Computed values

Ca2MnI6 in R-3 was studied in LDA (remark: doubtful), where its hole mass (harmonic mean over directions) equals 2.887 m_e.
A neutral O vacancy (site 1 of 3) in Ti2N2O in P1 (30-atom cell) was studied in r²SCANh, where its calculated widest gap near the Fermi level equals 1.289 eV and its calculated gap between filled and empty levels equals 0.542 eV.
Li2TlAsSeS3 in Cm was studied in HSE, where its calculated band gap equals 2.05 eV.
a (101)-oriented Y5Sc4In4 surface in I4/m (d_slab = 4.4 Å) was studied in HSE, where its calculated band gap equals 0.00 eV.
Within HSE, the (11-20) surface of KRuTeO6 in P312 (7.8 Å film) (remark: not the ground state) is found to have an electron affinity of 5.72 eV.
orthorhombic perovskite SrZrO3 in Pnma was studied in r²SCAN, where its mean electron mass equals 0.69 electron masses.
A neutral vacant Mo site (Va_Mo) (site 7 of 8) in Ta3WMo8 in P1 (24-atom supercell, referenced to the pure elements) was studied in r²SCAN, where its defect formation energy equals 4.01 eV.
Within HSE, Hg4N2ICl in P6_3/mmc is found to have a density of 7.524 g/cm³, a mean distance to the nearest neighbour of 2.401 Å, a lattice constant a of 6.606 Å, a lattice constant c of 11.59 Å, a mean distance from Cl to its 6 nearest neighbours of 3.303 Å and a mean distance from I to its 6 nearest neighbours of 3.469 Å.
A Mn dopant on a vanadium site (Mn_V) in V2GaC in P6_3/mmc (1/16 substitution) was studied in MVS, where its density of states within about 0.4 eV of the Fermi level equals 0.524 states/eV per atom, its spin polarisation near the Fermi level equals -1.19 %, its net spin moment of the cell equals 2.201 μB and its largest spin moment on one atom equals 3.131 μB.
Within r²SCAN, a Zr dopant on an Y site (Zr_Y) in YAl6 in P4/nbm (1/4 substitution) is found to have a substitution energy of 0.78 eV.
An Au dopant on a Fe site (Au_Fe) (site 1 of 2) in Fe3Ni in I4/mmm (1/27 substitution) was studied in GGA-PBEsol, where its lattice constant a equals 3.488 Å, its lattice constant c equals 7.344 Å, its mean distance from the doped site to its 12 nearest neighbours equals 2.562 Å and its change in volume per atom equals 2.067 %.
A two-dimensional (2D) nanosheet of SnGeTe2 in R3m (1L) was studied in HSE12s, where its calculated band gap equals 0.66 eV.
Within r²SCAN, LaCu2GaSn in P4/nmm is found to have a lattice constant a of 4.400 Å, a lattice constant c of 10.25 Å, a density of 7.606 g/cm³, a mean distance to the nearest neighbour of 2.693 Å and a shortest distance between two atoms of 2.486 Å.
Cs2HgSnTe4 in I-42m was studied in PET-OMat-S (machine-learned potential), where its bulk modulus equals 13 GPa.
InGa2Te3 in C2/m was studied in vdW-DF-cx, where its mean electron mass equals 0.22 electron masses.
a (001)-oriented Ti3Ga2N surface in P4_132 (d_slab = 6.8 Å) was studied in r²SCAN+rVV10, where its density of states within about 0.2 eV of the Fermi level equals 0.659 states/eV per atom.
Experiment gives LaVO4 (monoclinic monazite, P21/c) a band gap of 3.4 eV (powder, 300 K, diffuse reflectance). tetragonal LaVO4 was studied in r²SCAN0, where its calculated widest gap near the Fermi level equals 5.748 eV and its calculated gap between filled and empty levels equals 5.748 eV.
Within GGA-PBEsol, a (001)-oriented VCoAs surface in Pnma (d_slab = 10.3 Å) is found to have a work function of 4.31 eV.
Within SCAN, Sn3Ge4Si5 in Cm is found to have a density of states within about 0.4 eV of the Fermi level of 0.084 states/eV per atom.
Mg2Zn2Sn3HgTe8 in C2 was studied in PET-OMAD-S (machine-learned potential), where its highest zone-centre vibration of the computed cell equals 234.6 cm⁻¹.
Within DD-RSH-CAM, a Cr dopant on a Cd site (Cr_Cd) in hexagonal CdSe (1/18 substitution) is found to have a net spin moment of the cell of 4 μB and a largest spin moment on one atom of 3.733 μB.
A Sb dopant on a S site (Sb_S) (site 1 of 4) in 6R-TaS2 (1/16 substitution) was studied in HSE06+D3(BJ) (remark: doubtful: the cells may differ in a second way, such as a distortion that only some of them made, so their differences needn't come from the stated change), where its density of states within about 0.4 eV of the Fermi level equals 0.368 states/eV per atom.
Within r²SCAN, an Au dopant on a Co site (Au_Co) in C15 TiCo2 in Fd-3m (1/16 substitution) (remark: doubtful) is found to have a net spin moment of the cell of 13.3 μB.
PtAgCu2 in P4/mmm was studied in rev-vdW-DF2, where its density of states within about 0.2 eV of the Fermi level equals 0.357 states/eV per atom and its mean Fermi velocity equals 7.732 10⁵ m/s.
Within r²SCAN+SOC, a Cu dopant on a Zr site (Cu_Zr) (6-fold site) in hexagonal ZrO (1/18 substitution) is found to have a density of states within about 0.4 eV of the Fermi level of 0.232 states/eV per atom.
a (001)-oriented WPd4 surface in I4/m (d_slab = 3.8 Å) was studied in r²SCAN, where its calculated band gap equals 0.00 eV.
MnFeAs in F-43m was studied in GGA-PBEsol, where its bulk modulus equals 170 GPa.
a (001)-oriented Au3InGaSb surface in P2_1/m (d_slab = 8.1 Å) was studied in GGA-PBEsol, where its density of states within about 0.2 eV of the Fermi level equals 0.349 states/eV per atom.
A neutral N-on-As antisite (N_As) in In3GaN2As2 in Amm2 (32-atom supercell, referenced to the pure elements) was studied in r²SCAN+SOC (remark: doubtful: it includes the strain energy of another functional's geometry), where its defect formation energy equals 0.40 eV.
Within HSE, MnFeSi in P-62m is found to have a net moment of 1.75 μB per atom.
Cd4SSe2Te in I-42m was studied in PET-OMAD-S (machine-learned potential), where its elastic constant C44 equals 21.29 GPa, its Poisson's ratio (Hill average) equals 0.368, its longitudinal speed of sound in a polycrystal equals 3.510 km/s, its transverse speed of sound in a polycrystal equals 1.606 km/s and its elastic Debye temperature equals 176.2 K.
Within mBEEF, the (010) surface of Pb3SeTe2 in C2/c (6.7 Å film) is found to have an electron affinity of 4.54 eV.